Simulation summary

Formula  Space group  Case  Functional  Remark  Result  observed
HfZr<sub>2</sub>SnO<sub>8</sub>  #82  -  PBEsol  -  density 7.524 g/cm³; mean distance to the nearest neighbour 2.035 Å; lattice constant a 5.067 Å; lattice constant c 10.45 Å; mean distance from the Sn site to its 4 nearest neighbours 1.987 Å  -
AlBN<sub>2</sub>  #25  3 GPa  r2SCAN+rVV10  -  theoretical band gap 3.2 eV  -
La<sub>2</sub>YAlO<sub>6</sub>  #123  -  SevenNet-0 (machine-learned potential)  -  lowest optical phonon at the zone centre (negative if imaginary) -279.6 cm⁻¹  -
ZrHf<sub>3</sub>O<sub>8</sub>  #65  -  LDA  -  theoretical band gap 3.8 eV  -
LaHgAl3  I4mm  -  r2SCAN  -  formation energy -0.5 eV per atom  -
Sr6SnPbO2  P4/mmm  P4/mmm order with 67% unlike pairs  optB88-vdW  doubtful: it includes the strain energy of another functional's geometry  energy relative to the Fm-3m order -0.148 meV/atom  -
BiCrMn<sub>6</sub>O<sub>12</sub>  #8  -  PBE+U  -  volume 11 Å³ per atom  -
InGa<sub>3</sub>N<sub>4</sub>  #187  -  PBE  -  mean electron effective mass 0.10 electron masses  -
cubic perovskite rubidium tin triiodide  -  -  GW (G0W0@PBE)  -  theoretical band gap 0.8 eV  -
CsReN<sub>2</sub>F<sub>2</sub>  #15  +1% axial strain in the [100] direction  PBEsol  -  energy relative to the unstrained cell 0.110 meV/atom; uniaxial stress, positive in tension 0.404 GPa  -
BaMoO<sub>2</sub>S  #123  -  PBE  -  density of states within about 0.2 eV of the Fermi level 0.451 states/eV per atom  -
SiGe  #166  -  LDA  -  bulk modulus 86 GPa  -
Mn<sub>3</sub>Co<sub>3</sub>AsP<sub>2</sub>  #174  -  PBEsol  -  theoretical band gap 0.0 eV  -
NaBiTi2O6  P4mm  at 2 GPa  GLLB-SC  -  hole mass (harmonic mean over directions) 0.597 m_e  -
germanium(II) selenide  -  two-dimensional (2D) nanosheet, biaxially strained in plane by -2%  PBEsol  -  electron affinity 3.4 eV  -
Sn<sub>2</sub>SeTe  #166  -  r2SCAN  without LO-TO splitting  highest zone-center phonon frequency 128 cm⁻¹  -
WCrS<sub>2</sub>Se<sub>2</sub>  #156  -  rev-vdW-DF2  -  formation energy -0.7 eV per atom  -
3R-MoSSe  R3m  -  PBE+D3(BJ)  -  mean electron effective mass 0.59 electron masses  -
BaPbTi2O6  Pmm2  -  LDA  doubtful: it includes the strain energy of another functional's geometry  formation energy -3.1 eV per atom  -
Bi<sub>2</sub>FeAlO<sub>6</sub>  #146  -1.2% axial strain in the [1-100] direction  HSE06  not the ground state  largest spin moment on one atom 4.195 μB  -
SrCaTi2O6  I-42m  -3% biaxial strain in the (001) plane  PBEsol  -  hole mass (harmonic mean over directions) 0.850 m_e; energy relative to the unstrained cell 21.69 meV/atom; mean in-plane stress, positive in tension -10.40 GPa  -
Zr2NbN3  C2/m  -  PBEsol  -  density of states within about 0.4 eV of the Fermi level 0.381 states/eV per atom  -
hafnium zirconate  #12  -  SevenNet-0 (machine-learned potential)  -  lowest optical phonon at the zone centre (negative if imaginary) 69.09 cm⁻¹  -
AlTaO4  Cmc21  +2.25% biaxial strain in the (001) plane  MACE-MPA-0 (machine-learned potential)  -  volume 13 Å³ per atom  unstrained AlTaO4 (C2/m): volume 11.73 Å³/atom (diffraction)